DFT results

We ran HSE06 on Sr<sub>16</sub>TiSn<sub>15</sub>O<sub>48</sub> (space group I4/m) and found that its volume is 13.1 Å³ per atom.
When Rb<sub>16</sub>Li<sub>8</sub>Al<sub>8</sub>H<sub>47</sub>Cl (space group P1) is calculated with r²SCANh, the volume is 14.9 Å³ per atom.
When In<sub>3</sub>AsO<sub>7</sub> (space group C222<sub>1</sub>) is calculated with r2SCAN, the volume is 11.4 Å³ per atom.
When AgAlP2Se6 (space group P312) is calculated with r²SCAN+rVV10, the volume is 23.9 Å³ per atom.
When CoAl<sub>15</sub>Sn<sub>8</sub>O<sub>32</sub> (space group P1) is calculated with r2SCAN, the volume is 14.1 Å³ per atom.
When Pr<sub>3</sub>CuSi<sub>2</sub> (space group Pnma) is calculated with r2SCAN, the volume is 25.3 Å³ per atom.
When Sc<sub>12</sub>Cu<sub>5</sub>Sn (space group Immm) is calculated with r2SCAN, the volume is 20.6 Å³ per atom.
When YRuAl (space group Pnma) is calculated with r²SCAN+rVV10, the volume is 18.8 Å³ per atom.
When SrLa2Te4 (space group I-42d) is calculated with r2SCAN, the volume is 33.7 Å³ per atom.
We ran r2SCAN on Lu<sub>4</sub>MnS<sub>7</sub> (space group Cm) and found that its volume is 20.8 Å³ per atom.
When Al<sub>32</sub>O (space group P-43m) (spin-restricted) is calculated with r2SCAN, the volume is 15.7 Å³ per atom.
We ran r²SCANh on Sr<sub>16</sub>GaRh<sub>7</sub>Ta<sub>8</sub>O<sub>48</sub> (space group I4/m) and found that its volume is 12.4 Å³ per atom.
When Ge<sub>2</sub>Sb<sub>2</sub>S<sub>5</sub> (space group P-3m1) is calculated with r2SCAN, the volume is 24.3 Å³ per atom.
We ran r²SCAN+U on BaNi<sub>2</sub>F<sub>6</sub> (space group P-31m) and found that its volume is 15.2 Å³ per atom.
We ran r2SCAN on Cs2K7 (space group R-3m) and found that its volume is 91.2 Å³ per atom.
When TiTa<sub>3</sub> (space group Cmmm) is calculated with r2SCAN, the volume is 17.9 Å³ per atom.
We ran r2SCAN on TlCaBr3 (space group Cmcm) and found that its volume is 32.8 Å³ per atom.
We ran r2SCAN on CsMo2TcS3 (space group No. 11) and found that its volume is 24.0 Å³ per atom.
When Ba2(O2)F2 (space group C2/m) is calculated with r²SCAN+rVV10, the volume is 17.7 Å³ per atom.
When Ti<sub>2</sub>NbTl (space group P4/mmm) is calculated with r2SCAN, the volume is 18.5 Å³ per atom.
When SrErAuTe3 (space group Cmcm) is calculated with r²SCAN+rVV10, the volume is 29.7 Å³ per atom.
When tetragonal indium monotelluride is calculated with r²SCAN+rVV10, the volume is 32.0 Å³ per atom. As measured, InTe (Fm-3m) has a volume of 29.22 Å³/atom (diffraction).
When InAlO2 (space group R-3m) is calculated with PBEsol, the volume is 11.7 Å³ per atom.
We ran HSE06+D3 on KDyTe2 (space group No. 166) and found that its volume is 33.1 Å³ per atom.